DFT results

Li2MgZnN2 (R3m) was studied in PET-MAD-S 1.6+D3(BJ) (machine-learned potential), where its G_VRH equals 102.7 GPa, its VRH-averaged elastic modulus E equals 237.6 GPa, its single-crystal elastic constant C11 equals 249.5 GPa, its single-crystal elastic constant C12 equals 41.76 GPa, its single-crystal elastic constant C13 equals 57.71 GPa and its single-crystal elastic constant C33 equals 224.7 GPa.
GaAlAs2 (P21/m) (keeping the GaAlP2 lattice) was studied in r2SCANh, where its computed band gap Eg equals 0.81 eV.
TaCu2Al (P4/mmm) (keeping the TaRh2Al lattice) was studied in HSE06, where its density of states within about 0.2 eV of the Fermi energy equals 0.395 states/eV per atom.
Within r²SCAN, lithium oxide (Fm-3m) (uniaxial [111] strain of +3%) is found to have a CBM effective mass of 0.52 m₀.
Within mBEEF, NaCl-type zinc selenide (under biaxial strain of +3% in the (001) plane) is found to have a V/N of 19.7 Å3/atom. As measured, unstrained ZnSe (F-43m) has a volume of 22.55 Å³/atom (diffraction).
Within r²SCAN, TaTiMo3 (I4mm) is found to have a computed band gap Eg of 0.00 eV.
Within N12, K3La3S3TeSe2 (Cm) (remark: doubtful) is found to have a CBM effective mass of 2.58 m₀.
Within PBEsol, Na3BiSb2Te6 (C2/m) (remark: doubtful: it relaxed to a cell whose proportions differ from the given one's by over 8%) is found to have a longitudinal sound velocity vl (polycrystalline) of 3.069 km s⁻¹, a transverse elastic wave velocity in the polycrystal of 1.742 km s⁻¹ and a θD^el of 183.0 K.
Within MACE-MPA-0 (machine-learned potential), Sr2PdPtP2 (Pc) is found to have an E_f of -1.07 eV/atom.
Sc4AgAl3 (I4/mmm) was studied in r²SCAN, where its E_f equals -0.44 eV/atom.
SrZn2Al2 (Fmmm) was studied in MS-B86bl, where its density of states within about 0.4 eV of the Fermi energy equals 0.380 states/eV per atom.
Within r²SCAN, RbAgAlF6 (C2) is found to have an E_f of -2.79 eV/atom.
MgZn5S4Se2 (P3m1) (-1% biaxial strain in the (0001) plane) was studied in HSE06, where its computed band gap Eg equals 2.79 eV.
PdIn2 (P4/nmm) was studied in LDA (remark: doubtful: it includes the strain energy of another functional's geometry), where its E_f equals -0.26 eV/atom.
Within r2SCAN-L, Ta3Te (Pm-3n) is found to have a V/N of 18.5 Å3/atom.
ZrTiSi (Ima2) was studied in r²SCAN, where its ρ_calc equals 5.288 g cm⁻³, its ⟨dNN⟩ equals 2.665 Å, its a-axis length equals 5.121 Å, its cell parameter along the b axis equals 6.413 Å, its lattice parameter c equals 6.394 Å and its average distance from the Ti site to its 4 nearest neighbors equals 2.720 Å.